Computed values

Calculations on Co7Mo3Nb2Zr [R3m, no. 160] with PBEsol yield a mean density of states in a window of roughly ±0.4 eV centred on EF of 1.274 states/eV per atom, a degree of spin polarisation around EF of -2.45 % and a highest spin magnetic moment among all atomic sites of 0.597 μ_B.

Calculations on CaLuNa3Se4 [P-43m, no. 215] with SevenNet-l3i5 (machine-learned potential) yield an isotropic shear modulus μ (Hill approximation) of 11.23 GPa, a Hill-averaged Young's modulus of 30.07 GPa, a C11 of 46.11 GPa, a C12 of 23.47 GPa, a C44 of 11.17 GPa and a Voigt-Reuss-Hill Poisson ratio ν_VRH of 0.338.

Measurements on unstrained AgCl (Fm-3m) find an electron mass of 0.43 m_e (polaron). Calculations on rock-salt AgCl (+2.4% biaxial strain in (111), no Poisson relaxation) with PBEsol yield a me* of 0.26 m_0.

Calculations on Mo2Co [Fm-3m] (at 4.5 GPa) with AM05 yield a volume of 14.8 Å³ per atom.

Experimentally, unstrained CaS (Fm-3m) has a band gap of 4.4 eV. Calculations on B1 CaS (uniaxial strain ∥ [001]: +1%) with WC yield a calculated VBM–CBM gap of 2.37 eV.

With r2SCAN, we obtain for stannite Cu2HgS4Sn a ΔHf of -0.41 eV/atom.

Calculations on Nb2S5 [P2/m] (at 4 GPa) with PBEsol yield a crystal density of 3.675 g cm⁻³, a mean nearest-neighbour distance of 2.261 Å and a minimum Nb–neighbor distance d_min of 2.302 Å.

With PET-OMat-S+D3(BJ) (machine-learned potential), we obtain for Al4As3P [P-43m, no. 215] a lowest ω_opt(Γ) (< 0 if imaginary) of 90.47 1/cm.

Calculations on Hf2NbSc [Pmm2, no. 25] ((001) biaxial strain, ε = +1.5%) with optB88-vdW yield a mean density of states in a window of roughly ±0.2 eV centred on EF of 0.961 states/eV per atom and a mean Fermi speed of 2.848 10⁵ m/s.

With LDA, we obtain for TiSTe [P63mc] a volume of 21.9 Å³ per atom.

Calculations on TiNbI8 [C2] with PBE+D3(BJ) yield a crystal density of 5.324 g cm⁻³, a mean nearest-neighbour distance of 2.687 Å, a unit-cell edge length a of 13.09 Å, a unit-cell parameter b of 8.026 Å, a length of lattice vector c of 6.863 Å and an interaxial angle β in the conventional cell of 90.66 deg.

Calculations on O3PbSi [Pm-3m, no. 221] with WC yield a me* of 0.29 m_0.

Calculations on BiIn [P6_3/mmc, no. 194] with PBEsol yield a mean density of states in a window of roughly ±0.2 eV centred on EF of 0.586 states/eV per atom and a ΔE relative to P4/nmm of 85.77 meV atom⁻¹.

With LDA, we obtain for MoSe4Ti [Pmma, no. 51] (under an applied pressure of 3 GPa) a mean density of states in a window of roughly ±0.4 eV centred on EF of 0.613 states/eV per atom.

When unstrained Ge2SSe (alloy, Pnma) is measured, the smallest direct gap is 1.38 eV (polarised absorption and photoreflectance). With GW (G0W0 from PBE), we obtain for Ge2SSe [P21/m] (+2.4% biaxial strain in the (001) plane) a calculated minimum direct band gap of 1.523 eV.

Experimentally, Al2CoO4 (Fd-3m) has a highest zone-centre phonon of 755 cm⁻¹ (single crystal, Raman). With r2SCAN, we obtain for Al2CoO4 spinel (remark: without LO-TO splitting) a maximum zone-center phonon frequency (no LO-TO splitting) of 783 1/cm.